trigonal Cd2HgMg2Se5 (space group P3m1); DFT (PBE); atomic volume 29 Å³/atom
orthorhombic zinc germanium nitride (space group Pna2_1); PBE+D3; atomic volume 12 Å³/atom [experimental value: volume = 11.40 Å³/atom (diffraction)]
cubic RbPbBr3 (space group Pm-3m), at 2 GPa; DFT (PBE); atomic volume 39 Å³/atom
tetragonal Mn2O5Sr2 (space group P4/mmm), spin polarisation off; DFT (LDA); atomic volume 11 Å³/atom [experimental value: Mn2O5Sr2 (Pbam): volume = 12.58 Å³/atom (diffraction)]
cubic AgNi2Sn (space group F-43m); RPBE; atomic volume 16 Å³/atom
VTaSi2 (space group Pmmm), at 20 GPa; DFT (PBE); atomic volume 13 Å³/atom
hexagonal GeHfRh (space group P-62m), ε_biax = -2% in the (0001) plane; DFT (r2SCAN); atomic volume 16 Å³/atom
CaSrSn2Se6 (space group P4/mmm); DFT (r2SCAN); atomic volume 29 Å³/atom
Mn6IrNiN2 (space group P4/mmm), at 10 GPa; DFT (PBEsol); atomic volume 10 Å³/atom
hexagonal AuInO2 (space group P6_3/mmc), uniaxial strain ε = -2.4% along [11-20]; PET-OMat-S (machine-learned potential); atomic volume 15 Å³/atom
orthorhombic RbSSeTi (space group Pmm2); SevenNet-0 (machine-learned potential); atomic volume 32 Å³/atom
AsSbSTe2 (space group R3m); r2SCAN+rVV10; atomic volume 28 Å³/atom
monoclinic Pb7S6Se (space group C2/m), uniaxial strain ε = +2% along [001]; CHGNet 0.3.0 (machine-learned potential); atomic volume 28 Å³/atom
hexagonal Ge2SiSn (space group P6_3mc), ε_biax = -0.8% in the (0001) plane; GFN1-xTB (tight binding); atomic volume 25 Å³/atom
TaNbN2 (space group P-6m2); DFT (PBEsol); atomic volume 11 Å³/atom
rhombohedral Al10NbTa (space group R-3); DFT (PBEsol); atomic volume 16 Å³/atom
LuNiFeO4 (space group R3m), +2.4% biaxial strain in the (0001) plane; DFT (PBE); atomic volume 12 Å³/atom
rhombohedral CaCdF4 (space group R-3m), ε_biax = +0.75% in the (10-10) plane; DFT (LDA); atomic volume 13 Å³/atom
trigonal Al4CHf8N3 (space group P-3m1), ε_biax = +3% in the (0001) plane; SevenNet-l3i5 (machine-learned potential); atomic volume 17 Å³/atom
orthorhombic N3Ru2Zr (space group Immm); MACE-MPA-0 (machine-learned potential); atomic volume 11 Å³/atom
Zr2Co2PSb (space group R3m), at 1.5 GPa; SevenNet-l3i5 (machine-learned potential); atomic volume 18 Å³/atom
monoclinic BN2Na3 (space group P2_1/c), ε_biax = -1.6% in the (100) plane; DFT (r2SCAN); atomic volume 13 Å³/atom [experimental value: unstrained BN2Na3 (P21/c): volume = 13.87 Å³/atom (diffraction)]
orthorhombic CdHgSSe (space group Pmm2), ε_biax = +1.2% in the (001) plane; DFT (PBE); atomic volume 29 Å³/atom
monoclinic Hg3Ni4Sn3 (space group P2/m), ε_biax = +1.5% in the (001) plane; PET-OMat-S (machine-learned potential); atomic volume 19 Å³/atom